Computed values

Hf₄N₅Ta (No. 139) by DFT-PBEsol (remark: doubtful) -> DOS near E_F (about ±0.2 eV) 0.324 states/eV per atom
MgS₂Sn (No. 129), pressure: 4 GPa by DFT (LDA) -> harmonic mean of the directional hole effective masses 0.753 m0
dimolybdenum nitride (No. 141), (110) in-plane biaxial strain of +2%, no out-of-plane cell relaxation by PET-OMat-S (machine-learned potential) -> E_strain 17.59 meV/atom, mean in-plane stress σ_∥ (positive = tensile) 11.10 GPa
Ag₅CuSn₆ (No. 164), under biaxial strain of -1% in the (0001) plane by PBE+D3(BJ) -> DOS near E_F (about ±0.4 eV) 0.352 states/eV per atom, mean in-plane stress σ_∥ (positive = tensile) -1.420 GPa
SiO2 (P6222), -2% biaxial strain in the (11-20) plane by DFT-r2SCAN -> length of lattice vector a 5.014 angstrom, unit cell dimension c 5.433 angstrom, calculated density 2.481 g/cm3, avg. NN distance r_NN 1.601 angstrom, shortest Si–neighbor distance in the first coordination shell 1.599 angstrom, longest Si–X distance (X = first-shell neighbor) 1.606 angstrom [measured: unstrained SiO2 (high quartz (hexagonal, called α in source), P6222): density = 2.533 g/cm³ (high-temperature form); unstrained SiO2 (β-quartz, P6222): a = 5.01, c = 5.47 Å (high-temperature phase)]
AlGa₅N₆ (No. 146), +1% strain along [0001], no Poisson relaxation by DFT-r2SCAN -> harmonic mean of the directional hole effective masses 0.551 m0, E_strain 1.295 meV/atom, uniaxial stress (+ tensile, − compressive) 3.935 GPa
HfN₂V₂W (No. 99) by DFT-PBEsol -> DOS near E_F (about ±0.2 eV) 0.538 states/eV per atom, polarization-averaged intraband plasma energy 5.696 eV, basal-plane Drude plasma energy ħω_p 6.329 eV, Drude plasma frequency for light polarized along c 4.149 eV, bulk resistivity × MFP, directional mean 8.218 10⁻¹⁶ Ω m², resistivity–mean free path product in the basal plane 6.877 10⁻¹⁶ Ω m²
ordered Sn₀.₇₅Si₀.₂₅O₂ (No. 47), under biaxial strain of +2% in the (010) plane by PET-OMat-S (machine-learned potential) -> E_strain 12.53 meV/atom, mean in-plane stress σ_∥ (positive = tensile) 8.342 GPa
niobium by MEAM (force field) -> volume per atom 18.0 Å³/atom [measured: volume = 17.98 Å³/atom (diffraction)]
zinc-blende gallium bismuthide by DFT-r2SCAN -> theoretical VBM–CBM gap 0.00 eV
rock-salt sodium iodide, under biaxial strain of -1% in the (111) plane by DFT-PBEsol -> conduction-band effective mass 0.26 m0
HgS₂Sb (No. 156) by PBE+rVV10L (remark: doubtful) -> DOS near E_F (about ±0.2 eV) 0.739 states/eV per atom, Fermi-surface average of v_F 2.485 10⁵ m/s